C16H6O8Pb2 (C2/m): calculated and measured properties

Volume
- experiment: 11.31 Å³/atom (298 K, diffraction)
- calculated, r2SCAN+rVV10: 10.86 Å³/atom